First-principles data

Y4O (space group C2/c, monoclinic) by SevenNet-0 (machine-learned potential) => average volume per atom 30.2 Å3/atom
NbZn2Tl (space group P4/mmm, tetragonal) by PBEsol => average volume per atom 16.8 Å3/atom
CeAuGe (space group P63mc) by r2SCAN => highest spin moment of any atom 0.759 μ_B [measured: ordered moment 1.1 μB (for Ce, neutron powder diffraction)]
LiMgIr4Sn4 (space group Pmm2), 1 + 1 superlattice by PBEsol => electronic density of states near the Fermi level (within about 0.4 eV) 0.416 states/eV per atom
LaCl2I (space group P21/m, monoclinic) by revTPSS (remark: doubtful) => electron effective mass m* 3.94 mₑ
CuIrAl10 (space group Pmmm, orthorhombic), 1/1 superlattice by r2SCAN => avg. distance from Cu to its 12 NNs 2.664 angstrom
Po3Bi2, sheet, two layers, turned 180°, Po over a deeper Po by TM => valence band maximum below the vacuum level 4.63 eV
TiRhCu4 (space group F-43m) by HSE06 => calculated band gap 0.00 eV
AgCu2I2Br2 (space group Cmm2, orthorhombic), 1/1 superlattice by WC (remark: doubtful: the average over energy may be far from the value at the Fermi level itself, and can even change the other way) => electronic density of states near the Fermi level (within about 0.4 eV) 0.790 states/eV per atom
InBiV2O8 (space group I-4, tetragonal), 1/1 superlattice by MS0 => harmonic average of the effective mass of holes over crystal directions 3.351 mₑ, median energy of optical transitions 5.960 eV
Ba8PbGeP2 (space group P4/mmm, tetragonal), 2/2 superlattice by PBEsol => average volume per atom 39.8 Å3/atom
Ta5Nb5Mn2 (space group Pmma), 2 + 2 superlattice by PBEsol => ΔHf -0.02 eV per atom